Computed values

When Cu1 Sn1 (space group P6/mmm) (-1.2% biaxial strain in the (0001) plane) is calculated with DFT-LDA, the density of electronic states g(E) within roughly 0.2 eV on either side of the Fermi level is 0.387 states/eV per atom, the total energy per atom referenced to zero strain is 2.788 meV/atom and the ⟨σ∥⟩ (tension positive) is -1.793 GPa. When TaN (space group P63/mmc) (on the lattice of MoN) is calculated with r²SCAN, the density of electronic states g(E) within roughly 0.2 eV on either side of the Fermi level is 0.256 states/eV per atom. We ran PBE+D3(BJ) on alpha′-Ag3In (space group Pm-3m) (-0.8% biaxial strain in the (111) plane) (remark: doubtful) and found that its density of electronic states g(E) within roughly 0.2 eV on either side of the Fermi level is 0.298 states/eV per atom and its total energy per atom referenced to zero strain is 0.307 meV/atom. We ran GGA-PBE on H2 Nb1 Sc1 (space group Pmmm) (+1.6% uniaxial strain along [100]) and found that its density of electronic states g(E) within roughly 0.2 eV on either side of the Fermi level is 0.477 states/eV per atom, its average Fermi velocity is 3.107 10⁵ m/s, its total energy per atom referenced to zero strain is 1.828 meV/atom and its longitudinal stress in uniaxial tension (+) or compression (−) is 3.124 GPa. We ran GGA-PBEsol on C2 Pb1 Si2 Sn1 (space group Imm2) (at 3 GPa) and found that its density of electronic states g(E) within roughly 0.2 eV on either side of the Fermi level is 0.169 states/eV per atom. When Al1 Pd1 Y1 Zn1 (space group F-43m) is calculated with GGA-PBE, the density of electronic states g(E) within roughly 0.2 eV on either side of the Fermi level is 0.416 states/eV per atom, the average Fermi velocity is 5.969 10⁵ m/s, the VRH shear modulus G is 14.15 GPa, the Hill-averaged Young's modulus is 40.40 GPa, the elastic stiffness coefficient c11 is 117.2 GPa and the elastic stiffness coefficient c12 is 80.64 GPa. When ordered Si0.5Ge0.5 (space group P6_3/mmc) is calculated with r²SCAN, the density of electronic states g(E) within roughly 0.2 eV on either side of the Fermi level is 0.340 states/eV per atom and the average Fermi velocity is 11.59 10⁵ m/s. We ran r²SCAN on NbRh (space group Pmma) and found that its density of electronic states g(E) within roughly 0.2 eV on either side of the Fermi level is 0.945 states/eV per atom and its average Fermi velocity is 4.199 10⁵ m/s. We ran WC+SOC on SbGaP2 (space group P-4m2) and found that its density of electronic states g(E) within roughly 0.2 eV on either side of the Fermi level is 0.463 states/eV per atom and its average Fermi velocity is 5.264 10⁵ m/s. When Au1 Ni1 O2 (space group P6_3/mmc) is calculated with r²SCAN, the density of electronic states g(E) within roughly 0.2 eV on either side of the Fermi level is 0.388 states/eV per atom, the electron spin polarization in an energy window around EF is 92.25 % and the largest local spin magnetic moment μ_spin is 1.077 Bohr magnetons. When Zr2MoRu3Si3 (space group Amm2) (+2% uniaxial strain along [100]) is calculated with r2SCAN+rVV10, the density of electronic states g(E) within roughly 0.2 eV on either side of the Fermi level is 0.547 states/eV per atom. We ran WC on silver (remark: doubtful) and found that its density of electronic states g(E) within roughly 0.2 eV on either side of the Fermi level is 0.257 states/eV per atom. In the lab, Fe0.5Ni0.5 (alloy, Fm-3m) shows an ordered moment of 2.6 μB (for Fe, neutron diffraction and magnetometry). When L10 NiFe (space group P4/mmm) (started as Cmmm) is calculated with GGA-PBEsol, the density of electronic states g(E) within roughly 0.2 eV on either side of the Fermi level is 0.620 states/eV per atom, the electron spin polarization in an energy window around EF is -34.70 %, the largest local spin magnetic moment μ_spin is 2.554 Bohr magnetons and the relative energy E_rel (reference: P4/mmm structure) is 0.78 meV/atom. When PdPtGeSi (space group Pm) (+1% biaxial strain in the (001) plane) is calculated with GGA-PBE, the density of electronic states g(E) within roughly 0.2 eV on either side of the Fermi level is 0.240 states/eV per atom. When anti-NiAs-type niobium nitride is calculated with GGA-PBE, the density of electronic states g(E) within roughly 0.2 eV on either side of the Fermi level is 0.205 states/eV per atom and the average Fermi velocity is 4.468 10⁵ m/s. In the lab, HfC (Fm-3m) shows a shear modulus of 195 GPa (B1 NaCl, 298 K), a Young's modulus of 420 GPa (rocksalt, 298 K), a C11 of 500 GPa, a C12 of 114 GPa (B1 NaCl, 298 K) and a C44 of 180 GPa (B1 NaCl, 298 K). When NaCl-type hafnium carbide is calculated with GGA-PBEsol, the density of electronic states g(E) within roughly 0.2 eV on either side of the Fermi level is 0.144 states/eV per atom, the VRH shear modulus G is 194.6 GPa, the Hill-averaged Young's modulus is 465.9 GPa, the elastic stiffness coefficient c11 is 553.3 GPa, the elastic stiffness coefficient c12 is 107.8 GPa and the elastic stiffness coefficient c44 is 177.8 GPa. We ran GGA-PBEsol on CoAgAl2 (space group P4/mmm) (-1% uniaxial strain along [001]) and found that its density of electronic states g(E) within roughly 0.2 eV on either side of the Fermi level is 0.352 states/eV per atom, its average Fermi velocity is 5.793 10⁵ m/s, its electron spin polarization in an energy window around EF is -0.09 % and its largest local spin magnetic moment μ_spin is 0.520 Bohr magnetons. When Re1 Se4 Ta1 (space group P-6m2) is calculated with PBE+D3(BJ), the density of electronic states g(E) within roughly 0.2 eV on either side of the Fermi level is 0.700 states/eV per atom, the electron spin polarization in an energy window around EF is 9.58 % and the largest local spin magnetic moment μ_spin is 0.379 Bohr magnetons. We ran r²SCAN on damiaoite (PtIn2) and found that its density of electronic states g(E) within roughly 0.2 eV on either side of the Fermi level is 0.365 states/eV per atom and its average Fermi velocity is 11.85 10⁵ m/s. We ran r²SCAN on HfWO4 (space group Cmmm) (-1.5% biaxial strain in the (001) plane) and found that its density of electronic states g(E) within roughly 0.2 eV on either side of the Fermi level is 0.742 states/eV per atom, its total energy per atom referenced to zero strain is 5.069 meV/atom and its ⟨σ∥⟩ (tension positive) is -4.597 GPa. When a 2D slab of Br4 La1 Nd1 is calculated with GGA-PBEsol, the density of electronic states g(E) within roughly 0.2 eV on either side of the Fermi level is 1.005 states/eV per atom, the electron spin polarization in an energy window around EF is 74.63 % and the largest local spin magnetic moment μ_spin is 3.425 Bohr magnetons. We ran rev-vdW-DF2 on Mo7 Ti1 (space group C2/m) (-1% uniaxial strain along [001]) and found that its density of electronic states g(E) within roughly 0.2 eV on either side of the Fermi level is 0.520 states/eV per atom. We ran LAK on Li4Cu2GeSb (space group P-4m2) and found that its density of electronic states g(E) within roughly 0.2 eV on either side of the Fermi level is 0.208 states/eV per atom. We ran optB88-vdW on Bi1 O6 Sr2 Ti1 (space group P4/mmm) (on the lattice of Sr2TiNbO6) and found that its density of electronic states g(E) within roughly 0.2 eV on either side of the Fermi level is 0.079 states/eV per atom. We ran revTPSS on Nb1 Si6 Ta2 (space group C222) and found that its density of electronic states g(E) within roughly 0.2 eV on either side of the Fermi level is 0.369 states/eV per atom. We ran DFT-LDA on WPb2 (space group P6222) and found that its density of electronic states g(E) within roughly 0.2 eV on either side of the Fermi level is 0.711 states/eV per atom. We ran GGA-PBE on C5 Mo2 Ta2 W1 (space group P3m1) (+2% biaxial strain in the (0001) plane) and found that its density of electronic states g(E) within roughly 0.2 eV on either side of the Fermi level is 0.415 states/eV per atom. We ran DFT-LDA on a 2D slab of Nb1 Pd1 Se6 Ta1 (+1.2% biaxial strain in its plane) and found that its density of electronic states g(E) within roughly 0.2 eV on either side of the Fermi level is 0.192 states/eV per atom, its total energy per atom referenced to zero strain is 2.704 meV/atom and its average in-plane stress (tensile positive) is 1.103 N/m. When Ca1 Ni2 Si2 (space group I4/mmm) is calculated with SCAN, the density of electronic states g(E) within roughly 0.2 eV on either side of the Fermi level is 0.535 states/eV per atom. We ran GGA-PBE on MnFe2CoNi2 (space group P2/m) (-0.8% uniaxial strain along [010]) and found that its density of electronic states g(E) within roughly 0.2 eV on either side of the Fermi level is 0.707 states/eV per atom, its electron spin polarization in an energy window around EF is -43.74 %, its largest local spin magnetic moment μ_spin is 3.206 Bohr magnetons, its total energy per atom referenced to zero strain is 0.338 meV/atom and its longitudinal stress in uniaxial tension (+) or compression (−) is -1.042 GPa. We ran GGA-PBEsol on dihafnium sulfide (space group P6_3/mmc) (at 8 GPa) (remark: doubtful: the average over energy may be far from the value at the Fermi level itself, and can even change the other way) and found that its density of electronic states g(E) within roughly 0.2 eV on either side of the Fermi level is 0.406 states/eV per atom. When MgSiO2I2 (space group Pmm2) is calculated with PBE+D3(BJ), the density of electronic states g(E) within roughly 0.2 eV on either side of the Fermi level is 0.196 states/eV per atom.